Calculated properties

Calculations on C5FeO5 (C2/c) (at 6 GPa) with LDA (remark: doubtful) yield a directionally averaged hole effective mass (harmonic mean) of 3.261 m_e. With SevenNet-0 (machine-learned potential), we obtain for tetragonal Ga2HgNiSr (P4/mmm) an elastic stiffness constant C11 of 95.29 GPa, an elastic stiffness constant C12 of 31.80 GPa, an elastic stiffness constant C13 of 22.26 GPa, an elastic stiffness constant C33 of 72.74 GPa and an elastic stiffness constant C44 of -0.43 GPa. With PBEsol, we obtain for monoclinic AlSiTa (P2_1/m) a volume of 15.3 Å^3/atom. Calculations on Ti3TaTl2C2 (P3m1) (at 1.5 GPa) with PBEsol+DMFT yield a largest long-lived d-shell local moment in the paramagnetic state of 0.105 μB, a maximum equal-time d-shell moment of 1.565 μB and a quasiparticle mass renormalisation of 1.086. With PBEsol, we obtain for tetragonal CoFe5Rh2 (I4/mmm) (biaxial ε∥ = -2.25%, (001) plane) a volume of 11.9 Å^3/atom. Calculations on orthorhombic ordered GaP0.2As0.6Sb0.2 (Imm2) with GFN1-xTB (tight binding) yield a bulk modulus B0 of 59 GPa. Calculations on CoNiPt2 (Pmmm) (Pmmm order with 50% unlike pairs) with PBEsol yield a volume of 12.9 Å^3/atom. Calculations on triclinic C10H7As3 (P-1) with HSE06+D3 yield a crystallographic density Dx of 2.114 g cm⁻³, a mean nearest-neighbour (NN) spacing of 1.297 angstrom, an a of 7.507 angstrom, a unit-cell parameter b of 7.346 angstrom, a c of 11.06 angstrom and a mean first-shell distance ⟨R⟩ for the As site of 1.682 angstrom. Calculations on orthorhombic BiIn2Sr2 (Cmmm) with mBEEF yield a DOS near EF (about ±0.2 eV) of 0.431 states/eV per atom. Calculations on trigonal CNbTi (P-3m1) (P-3m1 configuration, 25% heteroatomic pairs) with PBEsol+DMFT yield a largest long-lived d-shell local moment in the paramagnetic state of 0.109 μB, a maximum equal-time d-shell moment of 1.696 μB and a quasiparticle mass renormalisation of 1.103. Calculations on tetragonal BiGeTa (P4/nmm) with PBEsol yield a volume of 20.0 Å^3/atom. With PBEsol, we obtain for LaNiSb (P63/mmc) (+3.6% biaxial strain in the (10-10) plane) a DOS near EF (about ±0.2 eV) of 0.559 states/eV per atom, an E_strained − E_unstrained of 17.34 meV per atom and a mean biaxial stress (tension positive) of 3.352 GPa. Calculations on orthorhombic AlIn2PdRh2Zr3 (Amm2) (under biaxial strain of +2% in the (001) plane, other dimensions fixed) with PBEsol yield a DOS near EF (about ±0.2 eV) of 0.555 states/eV per atom, an E_strained − E_unstrained of 13.23 meV per atom and a mean biaxial stress (tension positive) of 5.542 GPa. With HSE06, we obtain for C3H9Br2IS (C2/c) a calculated bandgap of 3.52 eV. Calculations on monoclinic OSb2Ti6 (C2/m) with HSE06 yield a formation energy of -0.89 eV per atom. Calculations on orthorhombic zinc metasilicate (Amm2) (at the lattice parameters of ZnGeO3) with GW (G0W0 from HSE06) yield a calculated minimum direct band gap of 5.905 eV. Calculations on orthorhombic CaIrMg2 (Cmcm) (biaxial ε∥ = -0.5%, (001) plane) with r2SCAN yield an a of 4.222 angstrom, a unit-cell parameter b of 10.33 angstrom, a c of 8.036 angstrom, a crystallographic density Dx of 5.322 g cm⁻³, a mean nearest-neighbour (NN) spacing of 2.776 angstrom and a d_min(Ir–first shell) of 2.701 angstrom. With PBEsol, we obtain for TiRhCoCu (F-43m) a lowest zone-center optical phonon frequency (negative if imaginary) of 174.8 cm⁻¹. With HSE06, we obtain for trigonal Au2CuInPd (P3m1) a calculated bandgap of 0.00 eV. With LDA, we obtain for C4H12Si (Pnma) (at 4 GPa) a conduction-band effective mass of 0.61 m_e. Calculations on rhombohedral N8Ti3Y5 (R-3m) with LDA yield a DOS near EF (about ±0.4 eV) of 0.279 states/eV per atom. Calculations on orthorhombic CSSc4Se (Imma) with PET-MAD-S 1.6 (machine-learned potential) yield a modulus of rigidity (Hill average) of 72.05 GPa, a VRH Young's modulus of 167.3 GPa, a Voigt-Reuss-Hill Poisson ratio ν_VRH of 0.161, a speed of sound (longitudinal, polycrystalline) of 6.997 km/s, a polycrystalline transverse sound velocity of 4.447 km/s and a Debye characteristic temperature from elastic data of 538.8 K. Calculations on tetragonal CoFeNi2Pd4 (P4mm) with MACE-MPA-0 (machine-learned potential) yield a formation energy of 0.02 eV per atom. With MS1, we obtain for tetragonal As4BeCdPb2 (I-4) (remark: doubtful: it includes the strain energy of another functional's geometry) a formation energy of -0.02 eV per atom. Calculations on monoclinic Cl4KOOs (C2/m) (+1.6% strain along [010], no Poisson relaxation) with r2SCAN+D3(BJ) yield a mean nearest-neighbour (NN) spacing of 2.326 angstrom, a d_min(O–first shell) of 1.883 angstrom and a maximum distance from O to its first-shell neighbors of 1.883 angstrom. Calculations on rhombohedral CoFe4In2 (R-3m) with MACE-MPA-0 (machine-learned potential) yield a modulus of rigidity (Hill average) of 52.25 GPa, a VRH Young's modulus of 139.0 GPa, an elastic stiffness constant C11 of 233.5 GPa, an elastic stiffness constant C12 of 101.3 GPa, an elastic stiffness constant C13 of 82.56 GPa and an elastic stiffness constant C33 of 229.9 GPa. With r2SCAN, we obtain for hexagonal BaCo2H6 (P6/mmm) a formation energy of -0.24 eV per atom. Calculations on beta-oxygen (O) with r2SCAN+D3(BJ) (remark: doubtful) yield a directionally averaged hole effective mass (harmonic mean) of 4.228 m_e. Calculations on rhombohedral Cl3Cs (R-3m) with PET-OMAD-S (machine-learned potential) yield a volume of 46.8 Å^3/atom. With r2SCAN, we obtain for orthorhombic Hf2Si4TaV (Pmmm) (at 6 gigapascals) an a of 3.613 angstrom, a unit-cell parameter b of 4.486 angstrom, a c of 7.479 angstrom, a crystallographic density Dx of 9.606 g cm⁻³, a mean nearest-neighbour (NN) spacing of 2.566 angstrom and a d_min(V–first shell) of 2.508 angstrom. Calculations on AuIn3As2Se2 (P-4m2) with HSE06 (remark: doubtful: the k-mesh, or the interpolation on it, may be too coarse) yield a calculated minimum direct band gap of 0.179 eV. With SCAN, we obtain for rhombohedral silver arsenate (R3c) a calculated minimum direct band gap of 0.391 eV. When Ag3AsO4 (P-43n) is measured, the band gap is 1.6 eV (powder).